zinc-blende InP [F-43m]
functional: GGA-PBE
volume: 26 Å^3/atom
lab value: volume 25.41 Å³/atom (diffraction)